DFT results

formula & space group & system & method & result & lab value \\
\hline
tetragonal AsIn$_2$P & P$\bar{4}$m2 & +0.8% biaxial strain in the (110) plane & GGA-PBEsol & theoretical band gap 0.0 eV & - \\
NaI & Fm-3m & - & GW (G0W0 from PBE) & theoretical smallest direct gap 5.603 eV & band gap = 5.9 eV (at an uncertain temperature) \\
hexagonal NbS$_2$ & P6$_3$/mmc & - & GFN1-xTB (tight binding) & volume 16 Å³ per atom & - \\
tetragonal Cu$_2$S$_4$SnZn & I$\bar{4}$ & +1.5% uniaxial strain along [100] & revPBE+D3(BJ) & theoretical band gap 0.4 eV & - \\